DFT results

CdTi2 [No. 139], on the lattice of Ti2Zn
functional: HSE06 hybrid DFT
DOS within ~0.2 eV of E_F: 0.528 states/eV per atom
Fermi velocity averaged over the Fermi surface: 4.125 10⁵ m/s

AlGaB2N4 [No. 38], -0.75% biaxial strain in the (001) plane
functional: HSE06 hybrid DFT
theoretical VBM–CBM gap: 4.35 eV

Zn5STe4 [R3m], +2.25% shear strain between [11-20] and [0001]
functional: DFT (PBEsol)
theoretical VBM–CBM gap: 0.49 eV

ZnCdCaO3 [No. 11]
functional: DFT-LDA
V/N: 11.7 Å^3/atom

TlSiS3 [P-31m], +1% biaxial strain in the (0001) plane
functional: r2SCAN+D3(BJ)
a-axis length: 6.385 Å
length of lattice vector c: 6.514 Å
calculated density: 4.746 g/cm3
mean nearest-neighbor separation: 2.260 Å
minimum first-shell distance around Si: 2.131 Å
maximum distance from Si to its first-shell neighbors: 2.296 Å

CdRb2GeSe4 [No. 121]
functional: r2SCAN meta-GGA
m_e*: 0.53 m_e

LuFeNO [P4/mmm]
functional: DFT (PBEsol)
theoretical VBM–CBM gap: 0.00 eV

GaPSe4 [No. 112]
functional: r2SCAN+D3(BJ)
theoretical min. direct gap: 1.917 eV

PtCoGe2Si2 [No. 166], on the lattice of CoNiGe2Si2
functional: DFT (PBEsol)
DOS within ~0.2 eV of E_F: 0.185 states/eV per atom
free-carrier plasma energy averaged over all directions: 5.059 eV
free-carrier plasma energy in the ab plane: 5.216 eV
bare c-axis plasma frequency ω_p,c: 4.730 eV
bulk resistivity × MFP, directional mean: 16.72 10⁻¹⁶ Ω m²
basal-plane ρλ: 15.86 10⁻¹⁶ Ω m²

GaAlIn2Se4 [No. 1]
functional: DFT (PBEsol)
compression modulus: 22 GPa

Zn3AsBr3 [No. 6]
functional: WC
V/N: 27.1 Å^3/atom

silver aluminum sulfide [No. 115], at 1 GPa
functional: DFT (PBEsol)
lowest zone-centre optic mode frequency (negative when imaginary): 63.34 cm-1
mean clamped-ion dielectric constant: 6.155
directionally averaged long-wavelength refractive index: 2.481
refractive index difference n_e − n_o: 0.139
experimental value: AgAlS2 (chalcopyrite, I-42d) at ambient pressure: refractive index 2.3

hexagonal Al4SiC4, +0.75% uniaxial strain along [11-20]
functional: r2SCAN+D3(BJ)-ATM
static dielectric constant ε_0: 14.4

WAl [Pmma]
functional: PET-OMAD-S (machine-learned potential)
formation energy per atom: 0.05 eV/atom

Zn2Cd2S3Se [No. 38]
functional: r2SCAN meta-GGA
hole effective mass (harmonic mean over directions): 0.370 m_e

Sc2Se2Te [No. 71]
functional: HSE06 hybrid DFT
remark: without LO-TO splitting
ω_max(Γ): 262 cm-1

zinc [No. 225]
functional: HSE03
V/N: 15.2 Å^3/atom
experimental value: Zn (P63/mmc): volume 15.21 Å³/atom (diffraction)

TaTi5Sb2 [No. 115]
functional: PET-OMat-S (machine-learned potential)
lowest zone-centre optic mode frequency (negative when imaginary): 85.20 cm-1

MgZn3S2Te2 [Pm]
functional: HSE06 hybrid DFT
theoretical VBM–CBM gap: 1.67 eV

AgBaS2 [No. 123]
functional: r2SCAN meta-GGA
theoretical VBM–CBM gap: 0.00 eV

Mg3GeC2N6 [C2/m]
functional: HSE06 hybrid DFT
m_e*: 0.64 m_e

trigonal barium disilicide, +1.5% biaxial strain in the (10-10) plane
functional: HSEsol
theoretical VBM–CBM gap: 0.00 eV
experimental value: unstrained BaSi2 (Pnma): band gap 1.3 eV

BiVO5 [No. 15], +1.5% biaxial strain in the (001) plane, other dimensions held
functional: r2SCAN50+SOC
theoretical VBM–CBM gap: 5.10 eV

RhScS [No. 216]
functional: r2SCAN meta-GGA
max. Γ phonon freq. (computed cell): 294.1 cm-1